Simulation summary

Formula	Symmetry	observed	Functional	Remark	Highest-frequency Γ mode without LO–TO splitting [cm-1]
YSc<sub>4</sub>GaN<sub>6</sub>	P4mm, No. 99	-	MACE-MPA-0 (machine-learned potential)	without LO-TO splitting	596
SSi<sub>3</sub>O<sub>8</sub>	C2, No. 5	-	MACE-MPA-0 (machine-learned potential)	without LO-TO splitting	1126
LaSbFe2O6	R32	-	PET-OMat-S (machine-learned potential)	without LO-TO splitting	647
HfSiO<sub>4</sub>	F-43m, No. 216	HfSiO4 (I41/amd): highest zone-centre phonon = 1018 cm⁻¹ (Raman spectroscopy)	PBEsol	without LO-TO splitting	1062